Zn$_3$STe$_2$ [Cc]
functional: r²SCAN
computed band gap: 1.80 eV

Mg$_3$Zn$_3$SnO$_8$ [C2/m]
functional: rigid-ion Morse (force field)
remark: without LO-TO splitting
highest zone-center phonon frequency: 817 cm-1

SrNiGeZn$_2$ [Cmcm]
functional: MACE-MPA-0 (machine-learned potential)
shear modulus (Hill average): 25.04 GPa
Young's modulus (Hill average): 65.67 GPa
Poisson's ratio (Hill average): 0.311
longitudinal speed of sound in a polycrystal: 3.907 km/s
transverse speed of sound in a polycrystal: 2.045 km/s
elastic Debye temperature: 253.5 K

Al$_4$SbAs$_3$ [P$\bar{4}$3m]
functional: r²SCAN
hole mass (harmonic mean over directions): 0.239 m_e
highest zone-centre vibration of the computed cell: 393.1 cm⁻¹
energy of mixing from AlAs and AlSb in the F-43m structure: 31.43 meV/atom

rhombohedral BiAlO$_3$ [R3c]
functional: r²SCAN
elastic constant C33: 247.7 GPa
elastic constant C44: 61.81 GPa
Poisson's ratio (Hill average): 0.266
longitudinal speed of sound in a polycrystal: 5.346 km/s
transverse speed of sound in a polycrystal: 3.021 km/s
elastic Debye temperature: 448.6 K

BC8 silicon
functional: PBEsol
remark: doubtful: two programs disagree under PBEsol; metallic, and in good metals electrons carry most of the heat; the lattice part leaves out scattering by electrons, so may be too high
mean lattice thermal conductivity at 300 K: 16.63 W/(m K)
mean lattice thermal conductivity at 300 K with a single isotope of each element: 16.90 W/(m K)
experimental value: thermal conductivity = 20 W/(m K) (polycrystal, 300 K, measured total)

Pd3In [Pm-3m], -1.5% biaxial strain in the (111) plane
functional: MACE-MPA-0 (machine-learned potential)
volume: 16.5 Å³/atom

lithium orthotantalate [C2/m], under biaxial strain of -1% in the (001) plane
functional: HSE06
computed band gap: 3.96 eV
experimental value: unstrained Li3TaO4 (alloy, Fm-3m): band gap = 4.65 eV

Sn3S2Se4 [P-3m1], +4.5% biaxial strain in the (0001) plane, other dimensions held
functional: r2SCAN+rVV10
energy relative to the unstrained cell: 42.85 meV/atom
mean in-plane stress, positive in tension: 5.455 GPa

Pd$_2$Ga$_3$ [P$\bar{3}$m1]
functional: HSE06
remark: without LO-TO splitting
highest zone-center phonon frequency: 214 cm-1

Rb2Te5 [C2/m]
functional: PBEsol
bulk modulus: 19 GPa

Nb$_3$Ni [Pm$\bar{3}$n]
functional: WC
computed band gap: 0.00 eV

WCoPt [Imm2]
functional: LDA
density of states within about 0.2 eV of the Fermi level: 0.768 states/eV per atom
mean Fermi velocity: 4.069 10⁵ m/s

molybdenum monoarsenide [P$\bar{6}$m2], uniaxially strained by -2% along [0001]
functional: rMS-RPBEl
computed band gap: 0.00 eV

Rb$_4$STe [R$\bar{3}$m]
functional: PET-OMat-S (machine-learned potential)
volume: 46.3 Å³/atom

SrV$_2$PdO$_8$ [P$\bar{3}$]
functional: LC-ωPBE
volume: 13.7 Å³/atom

BaCaS$_2$ [R$\bar{3}$m], under biaxial strain of +0.8% in the (0001) plane
functional: WC
remark: without LO-TO splitting
highest zone-center phonon frequency: 241 cm-1

Be$_4$SeO$_3$ [P$\bar{4}$3m]
functional: LDA
remark: doubtful
hole mass (harmonic mean over directions): 0.742 m_e

AgZn2AlS3O [Cm]
functional: r²SCAN
volume: 18.0 Å³/atom

Sc2Au2CuAg [I4/mmm]
functional: BEEF-vdW
formation energy: -0.51 eV/atom

K$_2$Li$_2$ThO$_4$ [C2/m]
functional: r²SCAN
mean electron effective mass: 0.58 m_e

strontium disilicide [P6$_3$/mmc]
functional: r2SCAN-L
formation energy: -0.34 eV/atom
experimental value: SrSi2 (I41/amd): formation enthalpy = -120.9 kJ/mol (298 K, Knudsen effusion mass spectrometry and weight loss)

Pb2SnSSe2 [P-3m1], +1% biaxial strain in the (10-10) plane
functional: PBEsol
volume: 27.0 Å³/atom

KNa2Au3SbAs [R3m]
functional: r²SCAN
mean electron effective mass: 0.16 m_e